Simulation summary

We ran rev-vdW-DF2 on HfPtS₂Se₂ (P2/m) (remark: doubtful: it includes the strain energy of another functional's geometry) and found that its ΔH_f is -0.9 eV per atom.

When CrReS6 (P4/m) (at 5 GPa) is calculated with r²SCAN, the DOS near E_F (about ±0.2 eV) is 0.407 states/eV per atom.

When tungsten zirconium selenide (WZrSe₄) (P3m1) is calculated with r²SCAN+rVV10, the ρ is 7.051 g/cm3, the mean nearest-neighbour distance is 2.615 Å, the length of lattice vector a is 3.580 Å, the c-axis length is 12.54 Å and the average of the 6 shortest interatomic distances from the Zr site is 2.653 Å.

When GeBi₃InTe₇ (P3m1) (pressurized to 3 GPa) is calculated with LDA (remark: doubtful: the gap is so narrow that the bands may be crossed or inverted), the theoretical bandgap is 0.0 eV.

We ran SevenNet-l3i5 (machine-learned potential) on lead zirconium niobium oxide (Pb₂ZrNbO₆) (P4/mmm) and found that its elastic constant C44 is 40.49 GPa.

We ran LDA on lead oxide (PbO) (Pmn2₁) and found that its volume per atom is 18 Å3/atom. As measured, PbO (P4/nmm) has a volume of 19.63 Å³/atom (78 K, diffraction).

We ran GGA-PBE on lead zirconium titanium oxide (Pb₃ZrTi₂O₉) (Pm) ((010) in-plane biaxial strain of -0.8%) and found that its theoretical smallest direct gap is 2.337 eV.

We ran EAM (force field) on γ′-Cu₃Al ((010) in-plane biaxial strain of +1%) and found that its strain energy is 1.748 meV per atom and its average in-plane stress (σ_xx + σ_yy)/2 (tensile > 0) is 2.288 GPa.

We ran LDA (VWN) on the Co-Ni-Cu compound CoNiCu₂ (Cmmm) and found that its DOS near E_F (about ±0.2 eV) is 1.282 states/eV per atom, its mean Fermi velocity ⟨v_F⟩ is 2.329 10⁵ m/s, its near-E_F spin polarization is -66.47 % and its highest spin moment of any atom is 1.616 μ_B.

When lutetium scandium oxide (LuScO₃) (P3m1) is calculated with GGA-PBE, the theoretical bandgap is 3.5 eV.

We ran rev-vdW-DF2 on orthorhombic TlI and found that its ΔH_f is -0.9 eV per atom. When TlI (Cmcm) is measured, the formation enthalpy is -31.1 kcal/mol (298 K).

When AlB₃N₄ (Pmm2) (pressurized to 3 GPa) is calculated with PBE+D3(BJ), the volume per atom is 9 Å3/atom.